Computed values

[DFT (r2SCAN)] trigonal InMnVF6 in P312: largest spin moment on one atom = 4.597 μB
[SevenNet-0 (machine-learned potential)] triclinic MgCd2Zn2O5 in P1, -1% biaxial strain parallel to (001): energy relative to the unstrained cell = 0.762 meV/atom, mean in-plane stress, positive in tension = -0.880 GPa
[DFT (r2SCAN)] MnNi2 in C2/m, +2.25% uniaxial strain along [010]: density of states within about 0.4 eV of the Fermi level = 1.002 states/eV per atom, largest spin moment on one atom = 3.652 μB
[MACE-MPA-0 (machine-learned potential)] monoclinic CdGeZn2O4 in P2/m (remark: without LO-TO splitting): top optical phonon = 458 cm-1
[TASK] monoclinic CrIBr2 in C2, ferromagnetic (001) planes stacked antiferromagnetically: largest spin moment on one atom = 3.430 μB
[DFT (r2SCAN)] tetragonal ZrIr2Pd in P4/mmm: energy of formation = -0.8 eV/atom
[vdW-DF-C09] rhombohedral MoWB4 in R-3m, R-3m ordering, 14% unlike pairs (remark: doubtful: it includes the strain energy of another functional's geometry): energy of formation = -0.5 eV/atom
[r2SCAN+D3(BJ)] trigonal CaAt2 in P-3m1, +2% biaxial strain parallel to (0001): mean electron mass = 0.22 m_e
[TASK] monoclinic C8H18N2Te4 in C2/m, P = 1 GPa: mean electron mass = 1.49 m_e
[rVV10] triclinic C6Al2Cl10N2S4 in P-1, P = 1 GPa: volume = 20 Å³/atom; vs experimental value: C6Al2Cl10N2S4 (P-1) at ambient pressure: volume 22.63 Å³/atom (293 K, diffraction)
[hybrid DFT (HSE06)] trigonal La3TiAl2O9 in P-3m1, P = 3 GPa: largest spin moment on one atom = 0.814 μB
[SevenNet-0 (machine-learned potential)] InSc3O6 in Cm: volume = 13 Å³/atom